## cubic LiGdPt<sub>6</sub>O<sub>8</sub> (Pm-3, cubic)
PBE+U results
volume per atom: 12.4 Å^3/atom

## tetragonal Li<sub>2</sub>FeTe<sub>2</sub> (P-4m2, tetragonal), (001) in-plane biaxial strain of +0.5%
GGA-PBE results
remark: not the ground state
lattice strain Δd/d<sub>0</sub> of the (001) planes: -0.471 %

## HfZrSe4 (P-4m2)
SevenNet-0 (machine-learned potential) results
volume per atom: 23.7 Å^3/atom

## tetragonal ordered Hg<sub>0.75</sub>Zn<sub>0.25</sub>Te (P-4m2, tetragonal)
DFT-LDA results
volume per atom: 31.9 Å^3/atom

## monoclinic Y<sub>3</sub>Sc<sub>2</sub>InN<sub>6</sub> (P2/m, monoclinic), +1.5% strain along the [100] axis, no transverse cell relaxation
GGA-PBE results
direction-averaged hole mass m<sub>h</sub> (harmonic mean): 0.487 m₀
ΔE vs. the undeformed cell: 2.826 meV atom⁻¹
longitudinal stress in uniaxial tension (+) or compression (−): 4.464 GPa

## YIn2N3 (P-3m1)
GGA-PBE results
remark: doubtful
direction-averaged hole mass m<sub>h</sub> (harmonic mean): 0.670 m₀

## tetragonal Ba<sub>2</sub>FeTaO<sub>6</sub> (P4/mmm, tetragonal)
GGA-PBE results
remark: not the ground state
density of states N(E) averaged over approximately E<sub>F</sub> ± 0.2 eV: 0.238 states/eV per atom
near-E<sub>F</sub> spin polarization: -55.86 %
max. atomic spin moment m<sub>s</sub>: 3.558 μ_B

## orthorhombic BaH<sub>2</sub>, under uniaxial strain of +2.4% in the [100] direction
optB88-vdW results
ΔE vs. the undeformed cell: 1.418 meV atom⁻¹
longitudinal stress in uniaxial tension (+) or compression (−): 1.044 GPa

## SmMn2AlAs (I4mm)
GGA-PBEsol results
magnetic moment: 1.92 μB/atom

## cubic AlSb
TPSS results
volume per atom: 29.9 Å^3/atom
lab value: volume 28.86 Å³/atom (diffraction)

## trigonal ordered Cd<sub>0.5</sub>Zn<sub>0.5</sub>S<sub>0.5</sub>Se<sub>0.5</sub> (P3m1, trigonal), -2.4% strain along the [0001] axis, no transverse cell relaxation
Stillinger-Weber (force field) results
softest optical mode frequency at q = 0 (negative if unstable): 94.32 cm-1

## rhombohedral Co<sub>5</sub>Pd (R32, rhombohedral), -3% strain along the [1-100] axis, no transverse cell relaxation
SevenNet-0 (machine-learned potential) results
ΔE vs. the undeformed cell: 8.195 meV atom⁻¹
longitudinal stress in uniaxial tension (+) or compression (−): -7.718 GPa

## tetragonal Ba<sub>2</sub>NbPbO<sub>6</sub> (P4/mmm, tetragonal), external pressure of 2.5 GPa
DFT-LDA results
density of states N(E) averaged over approximately E<sub>F</sub> ± 0.2 eV: 0.082 states/eV per atom

## ScGaAlN3 (P3m1)
DFT-LDA results
volume per atom: 9.4 Å^3/atom

## t-HfO<sub>2</sub>, external pressure of 12 GPa
DFT-LDA results
ΔV/V<sub>0</sub>: -4.630 %

## tetragonal SrAuSi<sub>3</sub> (I4mm, tetragonal)
PET-OMAD-S (machine-learned potential) results
volume per atom: 19.0 Å^3/atom

## K2Te (Fm-3m), +4.5% shear strain between [001] and [110]
AM05 results
ΔE vs. the undeformed cell: 1.893 meV atom⁻¹
shear stress σ<sub>s</sub>: 0.294 GPa

## monoclinic Ge<sub>3</sub>C (C2/m, monoclinic), (010) in-plane biaxial strain of +2%
r2SCAN+rVV10 results
density of states N(E) averaged over approximately E<sub>F</sub> ± 0.2 eV: 0.055 states/eV per atom

## monoclinic CoCu (Cm, monoclinic)
MEAM (force field) results
remark: without LO-TO splitting
ω<sub>max</sub>(Γ): 256 cm-1

## hexagonal Mg<sub>6</sub>BSi<sub>2</sub> (P-62m, hexagonal)
GGA-PBEsol results
calculated E<sub>gap</sub>: 0.00 eV

## BiSb<sub>3</sub>S<sub>6</sub>, two-dimensional crystal, uniaxially strained in-plane by +2%, normal to a shortest lattice vector, remaining dimensions unchanged
PET-MAD-S 1.6 (machine-learned potential) results
ΔE vs. the undeformed cell: 0.569 meV atom⁻¹
σ<sub>2D</sub> (uniaxial, tensile positive): 0.214 N/m

## monoclinic Zr<sub>3</sub>GeO<sub>8</sub> (Cm, monoclinic)
GGA-PBEsol results
volume per atom: 13.3 Å^3/atom
lab value: Zr3GeO8 (I-42m): volume 10.91 Å³/atom (diffraction)

## rhombohedral ordered In<sub>0.5</sub>Ga<sub>0.5</sub>N (R3m, rhombohedral)
GGA-PBEsol results
softest optical mode frequency at q = 0 (negative if unstable): 102.7 cm-1

## rhombohedral ordered Cd<sub>0.5</sub>Zn<sub>0.5</sub>S (R3m, rhombohedral)
Stillinger-Weber (force field) results
volume per atom: 22.2 Å^3/atom